When SiPd (Pnma) is measured, the volume is 14.51 Å³/atom (diffraction). r2SCAN gives SiPd [F-43m, no. 216] a volume of 20 A^3/atom. r2SCAN predicts that MgZn5STe5 [P3m1, no. 156] has a crystal density of 5.075 g/cm3, a mean nearest-neighbor separation of 2.583 Å, a cell length a of 4.271 Å, a c of 21.15 Å and an average Mg-site bond length (4 nearest neighbors) of 2.735 Å. PBE gives rhombohedral MoS2 (+1% (0001) biaxial strain, out-of-plane dimension fixed) a computed energy band gap of 0.8 eV. PBE predicts that GeSiC2 [P-4m2] (-2.25% biaxial strain in the (001) plane) has a cell length a of 3.107 Å, a c of 4.552 Å, a crystal density of 4.715 g/cm3, a mean nearest-neighbor separation of 1.908 Å, a minimum first-shell coordination distance d_min of Si of 1.889 Å and a largest Si–ligand distance in the first coordination shell of 1.889 Å. Measurements on BN (P63/mmc) find a band gap of 6.4 eV (hexagonal, approximate). r2SCAN gives h-BN [P63/mmc] a computed energy band gap of 4.2 eV. r2SCAN gives ordered LiI0.5Br0.5 [P4/mmm, no. 123] a conduction-band effective mass of 0.36 m_e. PBE predicts that TaTi4N5 [P-6m2, no. 187] (remark: doubtful: it includes the strain energy of another functional's geometry) has a ΔH_f of -1.6 eV atom⁻¹. SevenNet-l3i5 (machine-learned potential) predicts that Mo7CrN8 [P3m1] (+3.6% biaxial strain in the (0001) plane) has a volume of 10 A^3/atom. PBE gives CuPt-ordered In0.5Ga0.5As a volume of 27 A^3/atom. GFN1-xTB (tight binding) gives TaNbMo2S8 [Pm, no. 6] (uniaxially strained by -3.6% along [010], zero transverse strain) an electronic DOS in a window of about ±0.4 eV centered on the Fermi energy of 0.546 states/eV per atom, a strain-induced change in total energy of 11.44 meV per atom and a uniaxial stress (+ tensile, − compressive) of -6.743 GPa. PBEsol gives Cu2SnWO6 [R-3, no. 148] a conduction-band effective mass of 0.91 m_e. Measurements on unstrained WS2 (P63/mmc) find a smallest direct gap of 1.98 eV (300 K, A exciton transition energy, exciton binding not added). PBE0@PBE predicts that WS2 [P63/mmc, no. 194] (biaxially strained by -2.4% in the (0001) plane) has a computed direct gap E_g,dir of 3.582 eV. PBE predicts that Cu2TlTe2 [I4/mmm, no. 139] (3 GPa) has a volume of 23 A^3/atom. HSE06 predicts that Cd3SeTe2 [P3m1] has a computed energy band gap of 1.1 eV. r2SCAN gives Ba2SrTi3O9 [Pmm2] (+1% uniaxial strain along [010]) a strain-induced change in total energy of 0.911 meV per atom and a uniaxial stress (+ tensile, − compressive) of 2.299 GPa. When CaSnO3 (orthorhombic perovskite) is measured, the band gap is 4.4 eV. PBEsol0 gives cubic perovskite CaSnO3 [Pm-3m, no. 221] a computed energy band gap of 3.7 eV. r²SCAN+rVV10 predicts that Sb2Se2Te [R-3m] (-2% biaxial strain in the (0001) plane) has a lowest optical-branch frequency at the BZ center (negative for an imaginary mode) of 55.65 cm⁻¹. PBEsol gives Ga4AlPAs4 [R3m, no. 160] (biaxially strained by +2% in the (0001) plane) a strain-induced change in total energy of 8.463 meV per atom and a ⟨σ_∥⟩ (tension positive) of 3.061 GPa. PBE gives PtAgCu2 [R-3m, no. 166] a ΔH_f of 0.0 eV atom⁻¹. PBE predicts that Zn2STe [P-4m2] (-1.5% biaxial strain in the (110) plane) (remark: without LO-TO splitting) has a top zone-centre optical mode of 252 cm⁻¹. WC predicts that a sheet of MgCl2 has a conduction-band effective mass of 0.39 m_e. PBE gives Rh3Te8 [R-3, no. 148] (uniaxial [1-100] strain of -0.75%) a computed energy band gap of 0.0 eV. GFN1-xTB (tight binding) gives ordered Sn0.25Si0.75 [P3m1, no. 156] (remark: without LO-TO splitting) a top zone-centre optical mode of 446 cm⁻¹. In experiments on GdScO3 (Pnma), the volume is 12.47 Å³/atom (diffraction). SevenNet-0 (machine-learned potential) predicts that GdScO3 [P3m1, no. 156] has a volume of 13 A^3/atom. PBE predicts that CaCdSn2 [P4/mmm, no. 123] (biaxially strained by +2.4% in the (001) plane) has an ε_⊥ (normal to the (001) plane) of -1.816 %. PET-OMAD-S (machine-learned potential) predicts that Li3Ag3PAs [P3m1, no. 156] (uniaxial [0001] strain of +0.5%) has a volume of 16 A^3/atom. MACE-MPA-0 (machine-learned potential) predicts that Pb2HfZrO6 [R3m, no. 160] (uniaxial [11-20] strain of -0.5%) has a strain-induced change in total energy of 0.206 meV per atom and a uniaxial stress (+ tensile, − compressive) of -0.886 GPa. r2SCAN predicts that YMnF6 [P42/mcm, no. 132] has a largest on-site spin moment of 3.750 Bohr magnetons. r2SCAN gives Ti2CSe2 [I4/mmm, no. 139] (constrained to the Ti2CS2 lattice) an electronic DOS in a window of about ±0.2 eV centered on the Fermi energy of 0.363 states/eV per atom. PBEsol gives ordered CdS0.5Se0.5 [P3m1, no. 156] (uniaxial [0001] strain of +1.5%) (remark: without LO-TO splitting) a top zone-centre optical mode of 261 cm⁻¹. PW91 gives Na3NbO8 [I-42m] (-2% biaxial strain in the (001) plane) a conduction-band effective mass of 1.28 m_e. PBE predicts that ScTaO4 [I41/a, no. 88] (remark: without LO-TO splitting) has a top zone-centre optical mode of 781 cm⁻¹.